Simulation summary

Calculations on In<sub>3</sub>P<sub>2</sub>As (P3m1) (-1% biaxial strain in the (0001) plane) with PBE0 yield a calculated E<sub>g</sub>^dir of 1.834 eV. With HSE06@PBE, we obtain for HfZrSnGeO<sub>8</sub> (Pm) a calculated E<sub>g</sub>^dir of 3.856 eV. With HSE06@PBE, we obtain for Ge<sub>6</sub>TeSe<sub>5</sub> (Cm) (+2.4% uniaxial strain along [001], other dimensions held) (remark: doubtful: the step to a band edge, which was taken from another method's bands, may not hold here) a calculated E<sub>g</sub>^dir of 0.498 eV. Calculations on rock-salt LiCl (Fm-3m) (at 6 GPa) with GW (G0W0 from LDA) yield a calculated E<sub>g</sub>^dir of 9.870 eV. When LiCl (Fm-3m) at ambient pressure is measured, the band gap is 9.4 eV. Calculations on rock-salt magnesium telluride (+1.5% biaxial strain in the (001) plane) with HSE06@PBE yield a calculated E<sub>g</sub>^dir of 2.944 eV. As measured, unstrained MgTe (F-43m) has a band gap of 3.5 eV (quoted in the Experimental column of Table 1). Calculations on GaAlAsSb (Pmm2) with LDA (remark: doubtful: the gap is so narrow that the bands may be crossed or inverted) yield a calculated E<sub>g</sub>^dir of 0.183 eV. With PBEsol, we obtain for ordered Mg<sub>0.375</sub>Zn<sub>0.625</sub>O (P3m1) (P3m1 order with 12% unlike pairs) a calculated E<sub>g</sub>^dir of 1.130 eV. With HSE06@PBE, we obtain for GaAl3Sb2As2 (Pm) a calculated E<sub>g</sub>^dir of 0.999 eV. Calculations on boron nitride (P-6m2) with LDA yield a calculated E<sub>g</sub>^dir of 4.304 eV. Measurements on BN (hexagonal (h-BN), P63/mmc) find a smallest direct gap of 6.4 eV (film, 300 K, photocurrent spectroscopy). With PBE, we obtain for orthorhombic potassium niobium oxide (started as Pm) a calculated E<sub>g</sub>^dir of 3.070 eV. Calculations on ordered Ge<sub>0.25</sub>Si<sub>0.75</sub> (Pm) with HSE06 yield a calculated E<sub>g</sub>^dir of 1.225 eV. With PBE, we obtain for CSi<sub>3</sub>O<sub>8</sub> (Fmm2) a calculated E<sub>g</sub>^dir of 5.486 eV. Calculations on In<sub>4</sub>GaAlP<sub>6</sub> (indium gallium aluminum phosphide) (Pm) (-3% uniaxial strain along [100]) with HSE06@PBE yield a calculated E<sub>g</sub>^dir of 1.499 eV. Calculations on InGaPSb (P3m1) (at 6 GPa) with PBE+D3(BJ) yield a calculated E<sub>g</sub>^dir of 0.287 eV. Calculations on tungsten dioxide (P6<sub>3</sub>/mmc) with HSE06@PBE yield a calculated E<sub>g</sub>^dir of 2.287 eV. Calculations on In<sub>2</sub>Ga<sub>3</sub>AlP<sub>6</sub> (indium gallium aluminum phosphide) (Cm) (+1.6% biaxial strain in the (100) plane) with LDA yield a calculated E<sub>g</sub>^dir of 0.862 eV. With GW (G0W0 from PBE), we obtain for zinc-blende tin carbide a calculated E<sub>g</sub>^dir of 1.304 eV. Calculations on TiSnS<sub>3</sub>Se (P3m1) with HSE06 (remark: doubtful: the step to a band edge, which was taken from another method's bands, may not hold here) yield a calculated E<sub>g</sub>^dir of 0.870 eV. With PBE, we obtain for GaAl<sub>2</sub>N<sub>3</sub> (gallium aluminum nitride) (Pm) a calculated E<sub>g</sub>^dir of 2.993 eV. As measured, GaAl2N3 (alloy, P63mc) has a band gap of 4.87 eV (film, optical transmittance and reflectance). Calculations on GeSc<sub>4</sub>Te<sub>7</sub> (P-3m1) (-1.6% biaxial strain in the (0001) plane) with PBE yield a calculated E<sub>g</sub>^dir of 0.994 eV. Calculations on ordered In<sub>0.75</sub>Ga<sub>0.25</sub>Se (P3m1) with PBE+D3 yield a calculated E<sub>g</sub>^dir of 0.319 eV. Calculations on WZ indium(III) phosphide (-2% biaxial strain in the (0001) plane) with HSE03 yield a calculated E<sub>g</sub>^dir of 1.405 eV. Measurements on InP (P63mc) find a band gap of 1.42 eV (nanostructure, 300 K, photoluminescence). With LDA, we obtain for cubic sodium tantalum oxide (Pm-3m) a calculated E<sub>g</sub>^dir of 2.942 eV. In the lab, NaTaO3 (orthorhombic perovskite, Pnma) shows a band gap of 4.0 eV. With PBE, we obtain for Sc4InN5 (R-3m) (+1.5% biaxial strain in the (10-10) plane, other dimensions held) a calculated E<sub>g</sub>^dir of 1.374 eV. Calculations on TiSnSi<sub>2</sub>O<sub>8</sub> (C2) with PBE0 (remark: doubtful: the cells may differ in a second way, such as a distortion that only some of them made, so their differences needn't come from the stated change) yield a calculated E<sub>g</sub>^dir of 6.226 eV. With HSE06, we obtain for La<sub>3</sub>NbO<sub>7</sub> (lanthanum niobium oxide) (Cmcm) (+3% biaxial strain in the (001) plane) a calculated E<sub>g</sub>^dir of 4.446 eV. With HSE06@PBE, we obtain for AgLiSO<sub>4</sub> (P6<sub>3</sub>) (on the lattice of KLiSO4) a calculated E<sub>g</sub>^dir of 4.593 eV. Calculations on sinoite (disilicon dinitride oxide) (-1% uniaxial strain along [100]) with GW (G0W0 from PBE) yield a calculated E<sub>g</sub>^dir of 7.044 eV. With PBE, we obtain for LiBeP (lithium beryllium phosphide) (P4/nmm) (on the lattice of LiBeAs) a calculated E<sub>g</sub>^dir of 1.533 eV. With HSE06@PBE, we obtain for Sn<sub>2</sub>PtS<sub>5</sub>Se (P3m1) (+1% uniaxial strain along [0001]) a calculated E<sub>g</sub>^dir of 2.004 eV. With RPBE+D3, we obtain for AsSbCl3I3 (P3) a calculated E<sub>g</sub>^dir of 2.523 eV. Calculations on B8 barium monoxide (+1% biaxial strain in the (0001) plane) with GW (G0W0 from PBEsol) yield a calculated E<sub>g</sub>^dir of 3.725 eV. In the lab, unstrained BaO (NaCl type, Fm-3m) shows a smallest direct gap of 3.98 eV (single crystal, 2 K, direct gap at X point).